First-principles data

Experimentally, Ba2YNbO6 (Fm-3m) has a band gap of 3.8 eV (powder, diffuse reflectance). Ba2YNbO6 (Fm-3m) was studied in BLYP, where its calculated smallest direct gap equals 2.847 eV.
AgTaO3 (R-3c, no. 167) (-0.75% uniaxial deformation along [0001]) was studied in DFT-PBEsol, where its hole mass (harmonic mean over directions) equals 1.768 m_e, its energy relative to the unstrained cell equals 0.360 meV/atom and its uniaxial stress, positive in tension equals -1.176 GPa.
Zr2Ni (I4/mcm, no. 140) (at 2 gigapascals) was studied in DFT-PBEsol, where its lowest optical phonon at the zone centre (negative if imaginary) equals 128.2 cm⁻¹.
Ca3VCAs2 (P-6m2, no. 187) was studied in DFT-r2SCAN, where its net magnetic moment equals 0.34 μB per atom.
Within PET-MAD-S 1.6 (machine-learned potential), InGaN2 (P3m1) is found to have a volume of 13.4 Å³ per atom.
Within DFT-PBEsol, Ti3VO8 (C2/m) (+3% uniaxial strain along [010], other dimensions held) is found to have a largest spin moment on one atom of 0.722 μB, an energy relative to the unstrained cell of 12.71 meV/atom and a uniaxial stress, positive in tension of 13.16 GPa.
Within DFT-PBE, Si2CGe (P3m1, no. 156) (-2.25% strain along the [0001] axis, no transverse cell relaxation) is found to have a mean distance to the nearest neighbour of 2.049 Å, a shortest distance from Si to its first shell of neighbours of 1.879 Å and a longest distance from Si to its first shell of neighbours of 2.328 Å.
In the lab, ScAlO3 (Pnma) at ambient pressure shows a volume of 9.30 Å³/atom (283 K, diffraction). ScAlO3 (R32) (at 8 GPa) was studied in DFT-PBEsol, where its volume equals 9.7 Å³ per atom.
A two-dimensional crystal of NbS2 (biaxial strain ε∥ = +3%) was studied in DFT-PBE, where its density of states at the Fermi level equals 1.137 states/eV per atom, its energy relative to the unstrained cell equals 24.51 meV/atom and its mean in-plane stress, positive in tension equals 3.787 N/m.
ThGeTe (I4/mmm, no. 139) was studied in AM05, where its volume equals 26.2 Å³ per atom.
AuYSeTe (P3m1) (at 2 GPa) was studied in DFT-PBE, where its volume equals 29.3 Å³ per atom.
Within DFT (LDA), GaInAsBi (P3m1, no. 156) (under biaxial strain of -1% in the (11-20) plane) is found to have a lattice constant a of 4.298 Å, a lattice constant c of 7.051 Å, a density of 6.831 g/cm³, a mean distance to the nearest neighbour of 2.542 Å, a shortest distance from In to its first shell of neighbours of 2.617 Å and a longest distance from In to its first shell of neighbours of 2.847 Å.
Within DFT-PBEsol, CsNa2CuTe2 (P4mm, no. 99) is found to have a mean electron effective mass of 0.13 electron masses.
Within SevenNet-0 (machine-learned potential), rutile NbO2 (P42/mnm) (at 6 GPa) is found to have an enthalpy relative to the fluorite structure of -77.70 meV/atom.
Within PET-OMat-S (machine-learned potential), WO3 (Pm-3m) (-1% biaxial strain in the (001) plane) (remark: without LO-TO splitting) is found to have a highest zone-center phonon frequency of 714 cm⁻¹.
Pt3Zn3GaSn (Amm2, no. 38) was studied in DFT-PBE, where its density of states within about 0.2 eV of the Fermi level equals 0.311 states/eV per atom.